Calculated properties

Fe substituting for Cr in La2Cr2C3 (space group C2/m) (1 in 8) was studied in r2SCAN, where its cell parameter a equals 10.33 Å, its unit-cell edge length b equals 3.578 Å, its c lattice constant equals 5.896 Å, its mean dopant-site bond length (CN = 4) equals 1.930 Å and its change in average atomic volume equals -0.584 %.

Within r2SCAN, Ti2RuAl3 (space group P63/mmc) is found to have a cell parameter a of 5.109 Å, a c lattice constant of 8.180 Å, a density ρ of 4.989 g/cm³, an average nearest-neighbor distance of 2.650 Å and a shortest interatomic distance d_min of 2.527 Å.

Within r2SCAN, TaCoCuAl (space group F-43m) is found to have a cell parameter a of 5.958 Å.

Ga4AlP3As2 (space group R3m) was studied in HSE06, where its cell parameter a equals 3.926 Å, its c lattice constant equals 48.09 Å, its density ρ equals 4.257 g/cm³, its average nearest-neighbor distance equals 2.385 Å and its shortest interatomic distance d_min equals 2.364 Å.

Within PBEsol, a (110) film of Sc4RhGa3 (roughly 9 angstroms thick) is found to have a cell parameter a of 4.648 Å, a unit-cell edge length b of 13.08 Å, an average nearest-neighbor distance of 2.786 Å and a thickness between the outermost atoms of 7.102 Å.

Within r2SCAN, Al substituting for Pb (site 3 of 7) in Pb7SSe4Te2 (space group Fmm2) (1 in 14) (remark: doubtful: the k-mesh, or the interpolation on it, may be too coarse) is found to have a cell parameter a of 6.152 Å and a unit-cell edge length b of 6.254 Å.

Hf3ZnGa3 (space group C2/m) was studied in r2SCAN, where its cell parameter a equals 10.08 Å, its unit-cell edge length b equals 3.964 Å and its c lattice constant equals 13.11 Å.

Sn substituting for In (site 6 of 7) in In7P4As2Sb (space group Imm2) (1 in 14) was studied in r2SCAN, where its cell parameter a equals 4.308 Å, its unit-cell edge length b equals 4.305 Å, its c lattice constant equals 42.34 Å, its mean dopant-site bond length (CN = 4) equals 2.599 Å and its change in average atomic volume equals 1.040 %.

Within PBEsol, ZnTe (zinc telluride) (space group Pmmn, No. 59) is found to have a cell parameter a of 4.288 Å, a unit-cell edge length b of 13.20 Å and a c lattice constant of 6.463 Å.

Ge substituting for Al (site 1 of 3) in WAl5 (space group P6322) (1 in 40) was studied in r2SCAN, where its cell parameter a equals 4.873 Å, its c lattice constant equals 8.829 Å, its mean dopant-site bond length (CN = 12) equals 2.792 Å and its change in average atomic volume equals 0.141 %.

Within r2SCAN, Sb_Ge (site 2 of 8) in Sn7SiGe8 (space group P1, No. 1) (1 of 16 replaced) is found to have a cell parameter a of 4.313 Å, a unit-cell edge length b of 7.469 Å, a c lattice constant of 14.71 Å, a mean dopant-site bond length (CN = 4) of 2.819 Å and a change in average atomic volume of 1.879 %.

Ca2Mg4Zn (space group R-3m, No. 166) was studied in r2SCAN, where its cell parameter a equals 5.253 Å, its c lattice constant equals 22.27 Å, its density ρ equals 2.273 g/cm³, its average nearest-neighbor distance equals 2.993 Å and its shortest interatomic distance d_min equals 2.869 Å.

InAu2Sb (space group Cm, No. 8) was studied in r2SCAN, where its cell parameter a equals 7.199 Å, its unit-cell edge length b equals 4.142 Å, its c lattice constant equals 6.680 Å, its density ρ equals 11.26 g/cm³, its average nearest-neighbor distance equals 2.828 Å and its mean bond length at the Sb site for 7-fold coordination equals 2.934 Å.

Within r2SCAN, Pb_Ga (site 2 of 2) in Rh4CuZnGa2 (space group P4/mmm, No. 123) (1 of 8 replaced) is found to have a cell parameter a of 4.239 Å, a c lattice constant of 6.010 Å, a mean dopant-site bond length (CN = 8) of 2.675 Å and a change in average atomic volume of 2.239 %.

Within r2SCAN, Zr_Hf (site 1 of 2) in Hf2InC (hafnium indium carbide) (space group R3m, No. 160) (1 of 14 replaced) is found to have a cell parameter a of 3.309 Å, a c lattice constant of 22.36 Å, a mean dopant-site bond length (CN = 3) of 2.281 Å and a change in average atomic volume of 0.332 %.

Within r2SCAN, SrCaNF (space group R3m) is found to have a cell parameter a of 3.644 Å and a c lattice constant of 17.79 Å.

ThZrTiO6 (space group Cm, No. 8) was studied in HSE06, where its cell parameter a equals 10.26 Å, its unit-cell edge length b equals 3.889 Å, its c lattice constant equals 7.131 Å, its density ρ equals 6.284 g/cm³, its average nearest-neighbor distance equals 1.992 Å and its conventional-cell β equals 119.8 degrees.

Within r2SCAN, Bi_Cd (site 1 of 3) in Cd2ZnTe3 (space group C2, No. 5) (dopant: Bi, 12.5%) is found to have a cell parameter a of 14.49 Å, a unit-cell edge length b of 6.392 Å, a c lattice constant of 9.237 Å, a mean dopant-site bond length (CN = 4) of 3.115 Å and a change in average atomic volume of 2.199 %.

Within r2SCAN, Ag2ZnSiO4 (space group Pc, No. 7) is found to have a cell parameter a of 5.474 Å, a unit-cell edge length b of 5.447 Å and a c lattice constant of 8.783 Å. Measurements on it find a = 5.42 Å (powder X-ray diffraction, on the paper's own axes).

Rh3Sn (space group Pm-3m, No. 221) was studied in r2SCAN, where its cell parameter a equals 3.923 Å, its density ρ equals 11.75 g/cm³, its average nearest-neighbor distance equals 2.774 Å and its shortest interatomic distance d_min equals 2.774 Å.

As substituting for S (next to 1 In, 2 Mg and 1 Sc) in MgScInS4 (space group Imma) (1 in 16) was studied in r2SCAN, where its cell parameter a equals 7.507 Å, its unit-cell edge length b equals 7.647 Å, its c lattice constant equals 10.80 Å, its mean dopant-site bond length (CN = 4) equals 2.677 Å and its change in average atomic volume equals 1.380 %.

Within r2SCAN+D3(BJ), TiTe2 (titanium ditelluride) (space group R-3m, No. 166) is found to have a cell parameter a of 3.755 Å, a c lattice constant of 20.63 Å, a density ρ of 5.995 g/cm³, an average nearest-neighbor distance of 2.763 Å and a mean interlayer distance of 6.876 Å. Experimentally, TiTe2 (CdI2 type, P-3m1) has a density of 6.26 g/cm³ (X-ray diffraction).

Ti3Ni4As4 (space group I-42m) was studied in r2SCAN, where its cell parameter a equals 5.578 Å and its c lattice constant equals 11.03 Å.

Ta_Ti in ScTiSi (space group P4/nmm, No. 129) (1 of 8 replaced) was studied in r2SCAN, where its cell parameter a equals 3.894 Å, its c lattice constant equals 7.216 Å, its mean dopant-site bond length (CN = 8) equals 2.725 Å and its change in average atomic volume equals 0.263 %.

Within r2SCAN, P_S (site 3 of 3) in BaAu2SiS3Se (space group P1, No. 1) (dopant: P, 16.7%) is found to have a cell parameter a of 6.497 Å, a unit-cell edge length b of 6.453 Å, a c lattice constant of 6.533 Å, a mean dopant-site bond length (CN = 2) of 2.268 Å and a change in average atomic volume of -2.505 %.

Within r2SCAN, N_C (site 5 of 6) in Ta2TiSi3C6 (space group P3m1, No. 156) (1 of 18 replaced) is found to have a cell parameter a of 3.197 Å, a c lattice constant of 16.27 Å, a mean dopant-site bond length (CN = 4) of 1.983 Å and a change in average atomic volume of -0.512 %.

Sn3SiO8 (space group Immm) was studied in r2SCAN, where its cell parameter a equals 6.151 Å, its unit-cell edge length b equals 6.546 Å, its c lattice constant equals 6.565 Å, its density ρ equals 6.436 g/cm³, its average nearest-neighbor distance equals 1.901 Å and its mean bond length at the Sn site for 6-fold coordination equals 2.055 Å.

Nb_Mo in V3Mo (space group Fm-3m, No. 225) (1 of 8 replaced) was studied in r2SCAN, where its cell parameter a equals 6.053 Å, its mean dopant-site bond length (CN = 8) equals 2.662 Å and its change in average atomic volume equals 0.677 %.

Pd8AuSn2 (space group P-1, No. 2) was studied in r2SCAN, where its cell parameter a equals 4.110 Å, its unit-cell edge length b equals 6.487 Å and its c lattice constant equals 7.358 Å.

Lu_Ca in half-Heusler CaAuBi (1 of 8 replaced) was studied in r2SCAN, where its cell parameter a equals 6.899 Å, its mean dopant-site bond length (CN = 4) equals 2.879 Å and its change in average atomic volume equals -0.353 %.

I_Te in ZnSb2Te (space group R3m, No. 160) (1 of 7 replaced) was studied in r2SCAN+D3(BJ), where its cell parameter a equals 4.231 Å, its c lattice constant equals 24.47 Å, its mean dopant-site bond length (CN = 3) equals 2.765 Å and its change in average atomic volume equals 1.843 %.

Se substituting for C (6-fold site) in Al6C3N2 (space group R-3m) (1 in 12) was studied in r2SCAN, where its cell parameter a equals 3.303 Å, its c lattice constant equals 40.69 Å, its mean dopant-site bond length (CN = 6) equals 2.528 Å and its change in average atomic volume equals 3.994 %.